First-principles data

formula  space group  case  method  remark  result  experimental value
Cd4Zn4Se7Te  Pm  neutral Te-on-Cd antisite (site 2 of 4), 32-atom cell  GAM  doubtful  computed widest gap near the Fermi level 0.263 eV  -
InBi2Te4  R-3m  sheet, 1 layer  r2SCAN+D4  -  work function 4.76 eV  -
(100) AlAu2Ca2 surface  C2/c  4.9 Å film  HSE06  doubtful  density of states within about 0.2 eV of the Fermi level 0.534 states/eV per atom  -
CoAuF6  -  nickel substituting for cobalt (NiCo) in a sheet, 1 in 4  PBEsol  -  ionization potential 7.93 eV  -
Cu3Ag2  P4/nmm  -  r2SCAN  -  lattice constant a 2.886 Å; lattice constant c 16.56 Å; density 9.785 g/cm³; mean distance to the nearest neighbour 2.589 Å; shortest distance between two atoms 2.457 Å  -
Pd2CrO6  C2/m  2D sheet, 3 layers  r2SCAN+rVV10  -  mean distance to the nearest neighbour 1.958 Å; height between the outermost atoms 10.65 Å; mean spacing of the layers 4.331 Å  -
Nb3Si5C8  P3m1  antimony substituting for silicon (SbSi) (site 5 of 5), 20% Sb  r2SCAN  -  mean distance from the doped site to its 4 nearest neighbours 2.444 Å; change in volume per atom 11.89 %  -
Ti4Pb2O9F2  C2/m  -  r2SCAN  -  mean distance from F to its 4 nearest neighbours 2.463 Å  -
La5As4Sb  Immm  neutral arsenic vacancy (VAs) (site 2 of 2), 50-atom cell, from the pure elements  PBEsol  -  formation energy 2.99 eV  -
Ag3SbF12  P-1  neutral fluorine vacancy (VF) (site 2 of 6), 32-atom cell, from the pure elements  PBEsol  -  formation energy 1.85 eV  -
GaIn6As7  Cm  lead substituting for indium (PbIn) (site 6 of 6), 1 in 18  PBEsol  doubtful: it relaxed to a cell whose proportions differ from the given one's by over 8%  computed gap between filled and empty levels 0.000 eV  -
ZnAs2 (zinc diarsenide)  P4_32_12  (001) face, 9.7 Å film  LDA  -  computed band gap 1.05 eV  bulk ZnAs2 (P21/c): band gap 0.98 eV (300 K, exciton line in transmission plus binding energy)
AgSnCrSe3  Cmcm  -  PBEsol  -  transverse speed of sound in a polycrystal 1.554 km/s; elastic Debye temperature 183.7 K  -
ZrSe2 (zirconium diselenide)  P6_3mc  -  HSE12  -  computed smallest direct gap 2.119 eV; hole mass (harmonic mean over directions) 0.289 m_e  ZrSe2 (P-3m1): smallest direct gap 1.61 eV
CaRb2H4  I4/mmm  -  PBEsol  -  volume 20.5 Å³ per atom  volume 21.43 Å³/atom (diffraction)
RuIr2Co  Cm  -  PBEsol  -  lattice constant a 9.607 Å; lattice constant b 2.683 Å; lattice constant c 4.593 Å; density 17.34 g/cm³; mean distance to the nearest neighbour 2.598 Å; β of the conventional cell 118.3 °  -
ZnIn2Se4 (zinc indium selenide)  -  gallium substituting for zinc (GaZn) in a sheet, 1 in 4  LDA  doubtful: it includes the strain energy of another functional's geometry  substitution energy -0.48 eV  -
InAlLa4O  I4mm  -  PBEsol  -  longitudinal speed of sound in a polycrystal 3.571 km/s; transverse speed of sound in a polycrystal 1.614 km/s; elastic Debye temperature 178.3 K  -
Li4SnPbI8  P-1  -  r2SCAN  doubtful: it includes the strain energy of another functional's geometry  formation energy -1.17 eV per atom  -
RuRh2Pt  I4/mmm  -  PBEsol  -  density of states within about 0.2 eV of the Fermi level 1.108 states/eV per atom; mean Fermi velocity 4.720 10⁵ m/s; shear modulus (Hill average) 182.4 GPa; Young's modulus (Hill average) 457.2 GPa; elastic constant C11 490.5 GPa; elastic constant C12 222.2 GPa  -
(001) RhMoTi3 surface  Cmcm  8.8 Å film  r2SCAN+SOC  -  computed band gap 0.00 eV  -
Mg5Ni  P-62m  Pt substituting for Ni, 1 in 6  MN12-L  -  density of states within about 0.4 eV of the Fermi level 0.424 states/eV per atom  -
AlFe2Si  P4/mmm  -  HSE06  -  computed band gap 0.00 eV  -
(11-20) AlZn2PtY4 surface  R-3m  9.9 Å film  PET-MAD-S 1.6 (machine-learned potential)  -  surface energy 1.10 J/m²  -